Calculated properties

Calculations on an ultrathin sheet of PtSe$_2$ with PBEsol yield a lattice constant a of 3.698 Å, a mean distance to the nearest neighbour of 2.500 Å, a height between the outermost atoms of 2.599 Å and a mean distance from Se to its 3 nearest neighbours of 2.500 Å. With r2SCAN, we obtain for a (100)-oriented tetragonal Ge$_3$IrLa surface (I4mm, no. 107) (film thickness 4.4 Å) (remark: doubtful) a density of states within about 0.2 eV of the Fermi level of 0.619 states/eV per atom. With LDA, we obtain for a (010)-oriented orthorhombic As$_2$GaIn$_2$Sb surface (Imm2, no. 44) (film thickness 12.9 Å) an electron affinity of 4.21 eV. With HSE06@PBE, we obtain for the (11-20) surface of anti-CdCl2-type Cs2O (R-3m) (14.4 Å film) an electron affinity of 1.20 eV. When Cs2O (R-3m) is measured, the electron affinity is 0.6 eV. Calculations on the (11-20) surface of Cs4CdAsP (R3m) (9.3 Å film) with r2SCAN yield a mean distance to the nearest neighbour of 3.066 Å, a distance between the film's outermost nuclei of 6.502 Å and a shortest distance between two atoms of 2.388 Å. Calculations on a (010)-oriented orthorhombic Mo$_2$Ti surface (Fmmm, no. 69) (film thickness 6.9 Å) with LDA (remark: doubtful: it includes the strain energy of another functional's geometry) yield a surface energy of 2.96 J/m². With MACE-MPA-0 (machine-learned potential), we obtain for rhombohedral AgCl$_2$Li (R$\bar{3}$m, no. 166) a formation energy of -1.20 eV per atom. With HSE06@PBE, we obtain for rhombohedral B$_2$O$_3$ (R$\bar{3}$c, no. 167) a calculated smallest direct gap of 6.901 eV. Calculations on $\mathrm{Te_{As}}$ in zinc-blende AlAs (F$\bar{4}$3m, no. 216) (substituted fraction x = 1/16) with revPBE (remark: doubtful) yield a net spin moment of the cell of 0.059 μB and a largest spin moment on one atom of 0.001 μB. With r2SCAN, we obtain for a neutral Al vacancy in Nb2AlC MAX phase (P63/mmc) (32-atom cell) a density of states within about 0.4 eV of the Fermi level of 0.430 states/eV per atom. Calculations on orthorhombic B$_2$CoFe (Amm2, no. 38) with PBE yield a Poisson's ratio (Hill average) of 0.291, a longitudinal speed of sound in a polycrystal of 8.297 km/s, a transverse speed of sound in a polycrystal of 4.504 km/s and an elastic Debye temperature of 752.1 K. With PW91, we obtain for $\mathrm{Si_{Sn}}^{0}$ in trigonal Si$_5$Sn (P31m, no. 157) (36-atom host supercell, Si-rich regime) (remark: doubtful: it includes the strain energy of another functional's geometry) a formation energy of 0.25 eV. Calculations on a (11$\bar{2}$0)-oriented trigonal CGeSiSn surface (P3m1, no. 156) (film thickness 7.4 Å) with PBEsol yield a mean distance to the nearest neighbour of 2.050 Å, a distance between the film's outermost nuclei of 6.897 Å and a shortest distance between two atoms of 1.780 Å. Calculations on a (001)-oriented cubic IrTe$_2$ surface (Pa$\bar{3}$, no. 205) (film thickness 9.8 Å) with PBE yield a work function of 4.50 eV. Experimentally, IrTe2 (P-3m1) has a work function of 5.3 eV (single crystal, (001) face, 298 K, photoemission secondary-electron edge). Calculations on a (11$\bar{2}$0)-oriented rhombohedral ordered LiCl$_{0.5}$I$_{0.5}$ surface (R$\bar{3}$m, no. 166) (film thickness 10.0 Å) with RPBE yield a surface energy of 0.16 J/m². Calculations on $\mathrm{V_{In}}^{0}$ (site 1 of 4) in monoclinic ordered In$_{0.8}$Al$_{0.2}$As (Cm, no. 8) (vs. pure elements, 30 atoms/cell) with PBE+D3 (remark: doubtful: it includes the strain energy of another functional's geometry) yield a formation energy of 3.01 eV. Calculations on Sc2GaIn3N6 (C2/m) with PBEsol yield a bulk modulus of 195 GPa. With PET-MAD-S 1.6 (machine-learned potential), we obtain for a neutral Te vacancy (next to 3 Cd and 3 Mg) in CdMg4SeTe4 (R-3m) (30-atom cell, from the pure elements) a formation energy of 2.24 eV. With PET-OMAD-S (machine-learned potential), we obtain for Nb4C4N (Cm) a bulk modulus of 239 GPa. Calculations on a neutral C-on-Si antisite (next to 4 Ge) in Si3CGe2 (P3m1) (24-atom cell, from the pure elements) with RPBE (remark: doubtful: it includes the strain energy of another functional's geometry) yield a formation energy of 0.50 eV. With PBEsol, we obtain for cubic B$_4$NP$_3$ (P$\bar{4}$3m, no. 215) a mean electron effective mass of 0.44 electron masses. With PBE+D3(BJ), we obtain for a (110)-oriented antifluorite Li$_2$O surface (film thickness 11.5 Å) a calculated smallest direct gap of 3.797 eV. With PBEsol, we obtain for $\mathrm{V_{La}}^{0}$ in pyrochlore La$_2$O$_7$Ti$_2$ (Fd$\bar{3}$m, no. 227) (simulation box of 44 atoms) (remark: doubtful: the moment doesn't fit the electron count, so bands are partly filled on this k-mesh) a calculated widest gap near the Fermi level of 2.672 eV and a calculated gap between filled and empty levels of 0.000 eV. In experiments on undoped La2O7Ti2 (P21), the optical gap is 4.0 eV. With PBE+D3, we obtain for a sheet of Sb4Se3S3 (Pmn21) (1 layer) a calculated smallest direct gap of 1.151 eV. When Sb4Se3S3 (alloy, Pnma) is measured, the band gap is 1.33 eV (nanostructure, optical absorption).